Calculated properties

orthorhombic RhVO4 (rhodium vanadate) (Pnma) by r2SCAN -> volume 12.0 Å³ per atom
trigonal Zn2SnF6 (P-31m) by r2SCAN -> crystallographic density Dx 4.80 g/cm3, ΔE vs. competing phases 47 meV atom⁻¹, cohesive energy Ec 3.76 eV per atom
monoclinic Pb5Sn4Te10 (C2/m) by PBEsol -> crystallographic density Dx 7.48 g/cm3, total density of states (TDOS) at EF 0.11 per eV per atom
cubic Ba2ZrSnO6 (Fm-3m), element: O, temperature: 1200, vacancies: 2 by PET-MAD, by classical dynamics (remark: an upper limit) -> log₁₀ of the oxygen self-diffusion coefficient (or its upper limit) from molecular dynamics with a universal machine-learning potential at 1200 K with 2% of O sites vacant -7.83 cm²/s, log₁₀ σ_O (ionic, 1200 K, 2% of O sites vacant, universal-potential MD, value or upper limit) -2.40 S/cm
LiTiON (P-3m1) by r2SCAN+rVV10 -> crystallographic density Dx 3.38 g/cm3, ΔE vs. competing phases 80 meV atom⁻¹, cohesive energy Ec 5.76 eV per atom
ZnTe, doped with 10^17.4 cm⁻³ P, grown at 930 °C with anion share 0.5 and 10^0 bar of hydrogen, annealed at 400 °C by HSE (33% exact exchange) with PBEsol spin-orbit shift -> acceptor transition level relative to the VBM 0.0447 eV
FeSi-type PtGa by r2SCAN -> formation enthalpy -0.68 eV per atom [experiment: formation enthalpy = -115 kJ/mol (give or take 0.024, by direct synthesis calorimetry)]
MoSi2-type HfPd2 by r2SCAN -> crystallographic density Dx 12.91 g/cm3, ΔE vs. competing phases 7 meV atom⁻¹, total density of states (TDOS) at EF 0.59 per eV per atom
tetragonal NaHf3Pd4Pt (P4/nmm) by r2SCAN+rVV10 -> formation enthalpy -0.74 eV per atom
monoclinic Rb2AgSbCl6 (P2_1/c) by r2SCAN+rVV10 -> volume 28.6 Å³ per atom
tetragonal KMgP (P4/nmm) by r2SCAN+U ΔSCF, scaled to measurement -> estimated lowest Eu²⁺ 4f→5d absorption energy 2.58 eV
40 nm of Si with 6×10²⁰ cm⁻³ P on 1×10¹⁸ cm⁻³ B, after 0.001 s at 1150 °C by r2SCAN solubility by mass action in a pair-diffusion simulation -> active surface dopant concentration Ns 25.1 10¹⁹ cm⁻³
Ba5NiCuAg3 (Cmc21), (021) surface, no spin by r2SCAN -> surface energy per unit area 0.37 J/m2
trigonal La2BiI2 (P-3m1) by vdW-DF-cx -> computed bandgap energy 0.00 eV
Sn in Si(001) (strain +4%, Δμ_Br = −0.4 eV) by r2SCAN -> E_surf 0.692 J/m2, clearing potential Δμ_clear -1.12 eV, distance in Δμ to the closest phase boundary 0.67 eV, E_seg -0.156 eV
rhombohedral BaLaS2 (R-3m) by PBE -> volume 28.7 Å³ per atom